Simulation summary

hexagonal KHgBi (P-6m2, #187) by DFT (LDA) => formation energy -0.30 eV atom⁻¹
K2NiBr6 (P4/mnc) by r²SCAN+rVV10 => formation energy -1.09 eV atom⁻¹
orthorhombic NaLi2NbO4 (Pmn2_1, #31) by hybrid DFT (HSE06) => formation energy -2.42 eV atom⁻¹
monoclinic Ra4SrUO8 (C2/m, #12) by DFT (r2SCAN) => formation energy -3.05 eV atom⁻¹
rhombohedral MgPt(OH)6 (R3, #146) by r²SCAN+D3 => formation energy -1.28 eV atom⁻¹
monoclinic Be3H4Cl2 (C2, #5) by hybrid DFT (HSE06) => formation energy -0.53 eV atom⁻¹
cubic EuPt4In (F-43m, #216) by DFT (r2SCAN) => formation energy -0.78 eV atom⁻¹
tetragonal CaGd2TlN (P4/mmm, #123) by DFT (r2SCAN) => formation energy -0.99 eV atom⁻¹
triclinic La3CI6 (P-1, #2) by r²SCAN+rVV10 => formation energy -1.54 eV atom⁻¹
LiBe2(BO3)F2 (Cc) by DFT (r2SCAN) => formation energy -3.00 eV atom⁻¹
rhombohedral MnRuBr6 (R3, #146) by r²SCAN+U+rVV10 => formation energy -0.69 eV atom⁻¹
tetragonal LiGdSiS4 (I-4, #82) by DFT (r2SCAN) => formation energy -1.49 eV atom⁻¹
orthorhombic sodium hydroxide (NaOH) (Pbcm, #57) by r²SCAN+rVV10 => formation energy -1.47 eV atom⁻¹ [observed: NaOH (Cmcm): formation enthalpy = -425.8 kJ/mol (powder, 298.15 K, solution calorimetry in water)]
rhombohedral zinc hydroxide (Zn(OH)2) (R-3m, #166) by r²SCAN+rVV10 => formation energy -1.27 eV atom⁻¹ [observed: Zn(OH)2 (P212121): formation enthalpy = -643.25 kJ/mol (298 K)]
tetragonal Cs4Pb4Sn5 (I4mm, #107) by DFT (PBE) => formation energy -0.23 eV atom⁻¹
triclinic Sr2Hf2Ta2O11 (P-1, #2) by hybrid DFT (HSE06) => formation energy -3.30 eV atom⁻¹
tetragonal Pb2FeReO6 (P4/mmm, #123) by r²SCAN+U => formation energy -1.52 eV atom⁻¹
cubic LiIn5Se4S4 (F-43m, #216) by r²SCAN+rVV10 => formation energy -0.81 eV atom⁻¹
orthorhombic ScCoAs (Pnma, #62) by DFT (PBE) => formation energy -0.91 eV atom⁻¹
tetragonal Tl2BaSnSe4 (I-42m, #121) by r²SCAN+rVV10 => formation energy -0.97 eV atom⁻¹
orthorhombic PtTiO4 (Imma, #74) by DFT (r2SCAN) => formation energy -1.80 eV atom⁻¹
LiCoSO3F3 (P-1) by r²SCAN+U => formation energy -2.06 eV atom⁻¹
cubic KPbTaTcO6 (F-43m, #216) by DFT (r2SCAN) => formation energy -2.21 eV atom⁻¹
tetragonal Ba3InS4Cl (I4/mcm, #140) by DFT (PBE) => formation energy -1.81 eV atom⁻¹